Computed values

When Si3C2 [Cm] (-1.6% biaxial strain in the (001) plane) is calculated with GFN1-xTB (tight binding), the DOS near E<sub>F</sub> (about ±0.2 eV) is 0.226 states/eV per atom, the strain energy per atom is 3.828 meV atom⁻¹ and the average in-plane stress (tensile positive) is -3.038 GPa.
When FeMnB<sub>2</sub> [Imm2] is calculated with DFT-HSE06 (remark: doubtful: a missing or small moment may come from starting with too little spin, or none), the average volume per atom is 8.1 Å³/atom.
When MnGe4S2Se3 [R3m] is calculated with DFT-PBEsol (remark: not the ground state; without LO-TO splitting), the highest optical phonon frequency at Γ is 246 cm^-1.
When ZnHgCdTe<sub>3</sub> [Imm2] is calculated with DFT-HSE06, the calculated energy band gap is 1.07 eV.
We ran DFT-PBEsol on W<sub>5</sub>Ta<sub>4</sub> [P-3m1] and found that its elastic stiffness coefficient c<sub>33</sub> is 409.2 GPa, its elastic stiffness coefficient c<sub>44</sub> is 111.9 GPa, its Poisson's ratio (Voigt–Reuss–Hill average) is 0.331, its longitudinal acoustic velocity (polycrystalline average) is 4.689 km s⁻¹, its transverse elastic wave velocity in the polycrystal is 2.359 km s⁻¹ and its elastic Debye temperature θ<sub>D</sub> is 309.8 K.
When CsO [Cmce] (+2.25% uniaxial strain along [010]) is calculated with DFT-r2SCAN, the calculated energy band gap is 2.24 eV.
When ZnSiN2 [P3m1] (at 3 GPa) is calculated with PET-MAD-S 1.6 (machine-learned potential), the average volume per atom is 10.3 Å³/atom.
We ran DFT-PBEsol on ordered Sc<sub>0.875</sub>In<sub>0.125</sub>N [Cmmm] (remark: without LO-TO splitting) and found that its highest optical phonon frequency at Γ is 631 cm^-1.
We ran DFT-r2SCAN on ordered In<sub>0.6</sub>Ga<sub>0.4</sub>As [I-4m2] and found that its average volume per atom is 26.1 Å³/atom.
We ran DFT-r2SCAN on Ag<sub>2</sub>BeSiTe<sub>4</sub> [I-42m] and found that its density is 5.608 g/cm3, its average nearest-neighbor distance is 2.578 angstrom, its lattice parameter a is 5.869 angstrom, its unit-cell parameter c is 13.12 angstrom and its ⟨d<sub>NN</sub>⟩ (Si site, 4-fold coordination) is 2.559 angstrom.
We ran DFT-PBEsol on Hf2GeN4 [I-42d] (+2.4% uniaxial strain along [001], other dimensions held) (remark: without LO-TO splitting) and found that its highest optical phonon frequency at Γ is 763 cm^-1.
When LaCsTe<sub>2</sub> [R-3m] is calculated with PET-MAD-S 1.6 (machine-learned potential), the polycrystalline shear modulus in the Voigt-Reuss-Hill approximation is 14.61 GPa, the polycrystalline Young's modulus (Hill) is 36.33 GPa, the elastic stiffness coefficient c<sub>11</sub> is 43.34 GPa, the elastic stiffness coefficient c<sub>12</sub> is 11.87 GPa, the elastic stiffness coefficient c<sub>13</sub> is 15.57 GPa and the elastic stiffness coefficient c<sub>33</sub> is 39.45 GPa.
We ran DFT-HSE06 on InY<sub>3</sub>N [Pm-3m] (+2.25% biaxial strain in the (001) plane) and found that its average volume per atom is 22.9 Å³/atom.
We ran r²SCAN-L on NiIn2 [Fm-3m] and found that its DOS near E<sub>F</sub> (about ±0.2 eV) is 0.462 states/eV per atom and its Fermi velocity averaged over the Fermi surface is 9.456 10⁵ m/s.
We ran DFT-PBEsol on RbCdYBrCl5 [P1] and found that its one-third of the trace of the high-frequency dielectric tensor is 2.834 and its directionally averaged long-wavelength refractive index is 1.683.
When ordered PdAl<sub>0.75</sub>Ga<sub>0.25</sub> [Im-3m] is calculated with DFT-r2SCAN, the average volume per atom is 14.3 Å³/atom.
We ran DFT-r2SCAN on CoTiSi [P-62m] and found that its average volume per atom is 12.7 Å³/atom.
We ran r²SCAN+D3(BJ)-ATM on Sn<sub>3</sub>Sr<sub>2</sub>O<sub>8</sub> [C2/m] and found that its electron effective mass m* is 0.36 m0.
We ran DFT-r2SCAN on Sr2InTaO6 [C2/m] and found that its formation energy per atom is -3.00 eV per atom.
When ZnRh<sub>2</sub>Ru [I-4m2] is calculated with DFT-PBEsol, the K<sub>0</sub> is 254 GPa.
When AlCuRuIr [F-43m] is calculated with DFT-PBEsol, the lowest ω<sub>opt</sub>(Γ) (< 0 if imaginary) is 145.9 cm^-1, the electron-phonon coupling constant λ is 0.453 and the electronic mean free path at room temperature is 3.746 nm.
We ran vdW-DF3-opt1 on ordered Mg<sub>0.4</sub>Zn<sub>0.6</sub>Se<sub>0.8</sub>Te<sub>0.2</sub> [Imm2] and found that its calculated E<sub>g</sub>^dir is 1.177 eV.
When Ni<sub>3</sub>RuY<sub>2</sub> [R-3m] is calculated with rVV10, the formation energy per atom is -0.40 eV per atom.
We ran DFT (LDA) on BTaO<sub>4</sub> [F-43m] and found that its Poisson's ratio (Voigt–Reuss–Hill average) is 0.381, its longitudinal acoustic velocity (polycrystalline average) is 7.013 km s⁻¹, its transverse elastic wave velocity in the polycrystal is 3.078 km s⁻¹ and its elastic Debye temperature θ<sub>D</sub> is 395.4 K.
When SnHf<sub>2</sub>S<sub>5</sub>Se [P3m1] is calculated with rVV10 (remark: without LO-TO splitting), the highest optical phonon frequency at Γ is 334 cm^-1.
When vacancy-ordered double perovskite Rb2PtBr6 [Fm-3m] is calculated with DFT-r2SCAN, the lowest ω<sub>opt</sub>(Γ) (< 0 if imaginary) is 24.13 cm^-1.
We ran MACE-MPA-0 (machine-learned potential) on CdLa [Cmcm] and found that its average volume per atom is 30.5 Å³/atom. Experiment gives CdLa (Pm-3m) a volume of 29.89 Å³/atom (diffraction).
When Ti<sub>2</sub>CSi MAX phase is calculated with mBEEF (remark: doubtful), the DOS near E<sub>F</sub> (about ±0.2 eV) is 0.372 states/eV per atom.
We ran DFT-HSE06 on Bi<sub>2</sub>Mn<sub>2</sub>Sr [P-3m1] (remark: not the ground state) and found that its formation energy per atom is -0.49 eV per atom.
When LuY<sub>3</sub>O<sub>6</sub> [P3m1] is calculated with vdW-DF2 (remark: doubtful: it includes the strain energy of another functional's geometry), the formation energy per atom is -3.88 eV per atom.
We ran DFT-r2SCAN on In<sub>2</sub>TiY<sub>2</sub> [Immm] (on the lattice of Y2ScIn2) and found that its DOS near E<sub>F</sub> (about ±0.2 eV) is 0.460 states/eV per atom, its electron spin polarization in an energy window around E<sub>F</sub> is 42.64 %, its highest spin magnetic moment among all atomic sites is 1.522 Bohr magnetons, its orientationally averaged unscreened plasma frequency is 2.318 eV and its mean ρ<sub>0</sub> × λ over crystal directions is 37.51 10⁻¹⁶ Ω m².
We ran rVV10 on gamma-GaSe (+2% uniaxial strain along [1-100]) and found that its average volume per atom is 25.9 Å³/atom. As measured, unstrained GaSe (P63/mmc) has a volume of 24.13 Å³/atom (diffraction).